First-principles data

Formula, Space group, System, Functional, Calculated band-gap energy [eV], expt.
BaPbZr2O6, P4/mmm, -, PBE0@PBE, 5.3, -
Ge, I4/mmm, I4/mmm before relaxation, r2SCAN meta-GGA, 0.0, -
Ba2TiSnO6, P4mm, "+1% biaxial strain in the (001) plane, other dimensions held", HSEsol, 3.5, -
BaSrHf2O6, P4/mmm, strained +4.5% in shear between [001] and [110], r2SCAN meta-GGA, 4.0, -
brookite TiO2, Pbca, -4.5% biaxial strain in the (001) plane, HSEsol, 3.7, "unstrained TiO2 (brookite, Pbca): band gap 3.2 eV (approximate)"
orthorhombic La2TiO5, -, -, r2SCAN0, 6.2, -
Ru9Pt, P-6m2, -, GGA-PBEsol, 0.0, -
cubic perovskite KMgF3, Pm-3m, +0.5% biaxial strain in the (110) plane, GW (G0W0 from PBE), 11.0, -
B4 ZnO, -, under 8 GPa pressure, GGA-PBE, 0.9, "ZnO (P63mc) at ambient pressure: band gap 3.37 eV (powder, 10 K, photoluminescence)"
InAlSeTe, P3m1, +0.8% isotropic strain within the (0001) plane, HSE06@PBE, 1.0, -
MgZnTe2, P-4m2, -, GW (G0W0 from PBE), 2.3, -
LiCr2InF8, I422, +2.4% biaxial strain in the (001) plane, GGA-PBE, 0.4, -